Formula & Symmetry & Theory & Volume [Å³ per atom] & observed \\
\hline
CoPtNiSi3 & R3m, no. 160 & r²SCAN & 13 & - \\
Au7Ag2 & P-31m, no. 162 & GGA-PBEsol & 17 & - \\
Pb2SBr2 & Cmcm, no. 63 & rev-vdW-DF2 & 31 & - \\
BaMgZn2Ga2 & P-3m1, no. 164 & GGA-PBEsol & 22 & - \\
Lu2Zr2O7 & C2/m, no. 12 & GGA-PBEsol & 16 & - \\
VIn2Ga2 & Fmmm, no. 69 & GGA-PBEsol & 22 & - \\
MgZr5ScSn & Amm2 & PET-OMat-S (machine-learned potential) & 23 & - \\
ZrSiO4 & I41/amd, no. 141 & SCAN+rVV10 & 11 & volume 10.90 Å³/atom (diffraction) \\
HfZr3In4N8 & I4mm, no. 107 & r²SCAN & 12 & - \\
ScBr2I & C2/m, no. 12 & PET-OMat-S+D3(BJ) (machine-learned potential) & 33 & - \\
Cd2Zn3HgS5Te & P1, no. 1 & PET-OMat-S (machine-learned potential) & 25 & - \\
CdZn4Se3Te2 & Imm2 & Stillinger-Weber (force field) & 26 & - \\
Mg2SnO4 & Cmc21, no. 36 & MACE-MPA-0 (machine-learned potential) & 11 & - \\
NaTlCl4 & I41/a, no. 88 & PET-OMAD-S (machine-learned potential) & 26 & - \\
Mg5Rh6Sn & Cmmm & MACE-MPA-0 (machine-learned potential) & 16 & - \\
CsPbInBrCl5 & P1, no. 1 & GGA-PBEsol & 37 & - \\